HfTi₄N₅ (space group R3̄m) ((0001) in-plane biaxial strain of +1%) was studied in GFN1-xTB (tight binding), where its strain energy equals 2.933 meV/atom and its direction-averaged in-plane stress σ_ip (positive for tension) equals 3.906 GPa.
Within RPBE, RuCo (space group R3̄m) (remark: not the ground state) is found to have a volume of 12.7 A^3/atom.
When KNbO3 (Pm-3m) is measured, the electronic permittivity is 4.69. When KNbO3 (Amm2) is measured, the refractive index is 2.2 (single crystal, at 633 nm). When KNbO3 (orthorhombic, Amm2) is measured, the size of the birefringence is 0.1789 (single crystal, at 532 nm). KNbO3 (space group Pm-3m) was studied in DFT (PBEsol), where its lowest optical phonon frequency at Γ (imaginary shown as negative) equals -189.8 1/cm, its average electronic part of the relative permittivity equals 6.476, its polarization-averaged long-wavelength refractive index equals 2.545 and its birefringence (n_e − n_o) equals 0.000.
Within RPBE, Mg₃Zn₅O₈ (space group Pm) (Pm-ordered, unlike-pair fraction 42%) is found to have a computed electronic band gap of 1.77 eV.
Within HSE06 hybrid DFT, Zn₂C (space group Fm3̄m) is found to have a computed electronic band gap of 0.84 eV.
La₂FeAlO₆ (space group P4/mmm) was studied in DFT-LDA, where its formation energy per atom equals -3.24 eV/atom.
Within bond-order (force field), Cd4SeTe3 (space group R3m) (+2% biaxial strain in the (10-10) plane) is found to have a volume of 33.0 A^3/atom.
Within PET-OMat-S (machine-learned potential), TmNiP (space group F4̄3m) is found to have a K_0 of 123 GPa.
In₂Ga₂SiO₈ (space group C2/m) was studied in DFT (PBEsol), where its lattice parameter a equals 12.98 Å, its length of lattice vector b equals 3.093 Å, its unit-cell edge length c equals 9.657 Å, its ρ equals 5.553 g cm⁻³, its average distance from each atom to its closest neighbor equals 1.850 Å and its lattice angle β of the conventional cell equals 125.9 degrees.
Sc2InGaN4 (space group Fmmm) was studied in DFT (PBE), where its ρ equals 5.929 g cm⁻³, its average distance from each atom to its closest neighbor equals 2.212 Å, its lattice parameter a equals 6.415 Å, its length of lattice vector b equals 9.042 Å and its unit-cell edge length c equals 12.77 Å.
Within MACE-MPA-0 (machine-learned potential), MnCoPdNi (space group Pmm2) ((100) in-plane biaxial strain of +1.5%) is found to have a volume of 13.1 A^3/atom.
A two-dimensional crystal of ZrSSe (isotropic in-plane strain of -1.5%) was studied in DFT (PBEsol), where its CBM depth below vacuum equals 5.27 eV.
Within SevenNet-l3i5 (machine-learned potential), AlGaAs₂ (space group Cm) is found to have a volume of 23.7 A^3/atom.
Within DFT (PBEsol), MnFe₂Pd₃Ni₆ (space group Pmm2) is found to have a net magnetization of 1.21 μB/atom.
ZrO2 (space group P42/nmc) (at 7.5 GPa) was studied in DFT (PBEsol) (remark: doubtful), where its harmonic mean of the directional hole effective masses equals 1.104 m0.
Within rSCAN, SiSn (space group P3m1) is found to have a N(E) within ~0.2 eV of E_F of 0.148 states/eV per atom.
Within MACE-MPA-0 (machine-learned potential), NiAl₅ (space group P4/mmm) is found to have an elastic modulus C44 of 30.97 GPa, a polycrystalline Poisson's ratio ν (Hill average) of 0.349, a polycrystalline longitudinal sound velocity of 6.378 km/s, a v_t (polycrystal) of 3.068 km/s and an elastic-constant Debye temperature T_D of 416.4 K.
Within DFT (PBE), NbSn₂ (space group Fddd) is found to have a N(E) within ~0.4 eV of E_F of 0.505 states/eV per atom.
Within DFT (PBEsol), TeSe₅ (space group P1) is found to have a volume of 25.3 A^3/atom.
Within GW (G0W0@PBE), InAlS₃ (space group Cm) (-3% uniaxial strain parallel to [010]) is found to have a computed electronic band gap of 1.65 eV.
In experiments on MgO (Fm-3m), the volume is 9.35 Å³/atom (300 K, diffraction). wurtzite MgO (space group P6₃mc) was studied in DFT (PBE), where its volume equals 12.4 A^3/atom.
Si6C (space group R3m) (-2.25% uniaxial strain along [11-20]) was studied in DFT (PBEsol), where its lattice parameter a equals 3.621 Å, its unit-cell edge length c equals 63.60 Å, its ρ equals 2.529 g cm⁻³, its average distance from each atom to its closest neighbor equals 2.145 Å, its minimum first-shell coordination distance d_min of Si equals 1.909 Å and its maximum first-shell bond length around silicon equals 2.342 Å.
A two-dimensional crystal of Ge₂S₃Se (fixed Sn₂S₃Se cell) was studied in HSE06@PBE, where its computed electronic band gap equals 1.17 eV.
Mn₂FeCo (space group Immm) ((001) in-plane biaxial strain of +2.4%) was studied in DFT (PBEsol), where its spin polarization around the Fermi energy equals 38.67 % and its direction-averaged in-plane stress σ_ip (positive for tension) equals 9.142 GPa.